Simulation summary

| Formula | Space group | System | Functional | Remark | Result | experimental value |
|---|---|---|---|---|---|---|
| CuAlS2 | R3m | - | TASK | - | computed direct band gap 2.667 eV | CuAlS2 (chalcopyrite, I-42d): band gap = 3.49 eV |
| Mg2CdBN3 | P63/mmc | in the unit cell of Mg2ZnBN3 | HSE06 | - | computed band-gap energy 0.50 eV | - |
| Sc2TaFe | Imm2 | - | PET-OMat-S (machine-learned potential) | - | ΔHf -0.03 eV per atom | - |
| C5H14ClN3 | P21/c | 2 GPa | HSE06+D3 | - | unit cell dimension a 6.776 Å; lattice parameter b 12.22 Å; c 9.670 Å; density ρ 1.420 g/cm3; average nearest-neighbor distance ⟨dNN⟩ 1.156 Å; shortest Cl–X distance (X in the first shell) 2.112 Å | C5H14ClN3 (P21/c): a = 6.969 Å (120 K, X-ray diffraction, on the paper's own axes) |
| CsCaBiBr6 | P-31m | - | r²SCAN0 | doubtful: it includes the strain energy of another functional's geometry | energy relative to the ordered P312 structure 73.17 meV per atom | - |
| CoGa2SSe3 | P1 | - | LDA+U | not the ground state | net magnetization 0.43 μB per atom | - |
| CmPd3 | Pm-3m | +3% uniaxial strain along [110] | PBEsol+SOC | - | net magnetization 0.00 μB per atom | - |
| ZnAl4As4Se | R3m | - | SG4 | - | ΔHf -0.41 eV per atom | - |
| ordered Cd0.4Hg0.6S | R3m | uniaxial [1-100] strain of -2.4% | HSE06 | - | computed direct band gap 0.893 eV; E_strained − E_unstrained 2.436 meV per atom; uniaxial stress (tension positive) -1.185 GPa | - |
| C4H6N2S2Sn | Pmmn | - | rVV10 | - | ΔHf -0.06 eV per atom | - |
| In7P4As3 | R3m | ordered R3m structure with 43% unlike-atom pairs | SevenNet-l3i5 (machine-learned potential) | - | ΔHf -0.23 eV per atom | - |
| MnNi2Al4 | R-3m | - | PBEsol+DMFT | - | largest long-lived d-shell local moment in the paramagnetic state 1.841 Bohr magnetons; maximum short-time (τ = 0) d-shell moment 2.484 Bohr magnetons; mass enhancement factor 3.005 | - |